Simulation summary

C4H10N2O4 in P212121, at 8 GPa by DD-r2SCANH => calculated direct band gap 8.790 eV [observed: C4H10N2O4 (P212121) at ambient pressure: optical gap = 5.1 eV (single crystal, UV-vis absorbance and diffuse reflectance edge)]
Kr in P63/mmc, +1% uniaxial strain along [1-100] by HSE06+D3 => calculated direct band gap 8.641 eV, m_h* (harmonic average over directions) 3.157 m_e [observed: unstrained Kr (solid, Fm-3m): band gap = 11.7 eV (20 K, optical absorption)]
Cu2HfSSe2 in C2/m by DFT (r2SCAN) => calculated direct band gap 0.909 eV
zinc cyanamide in P63/mmc by hybrid DFT (HSE06) => calculated direct band gap 3.222 eV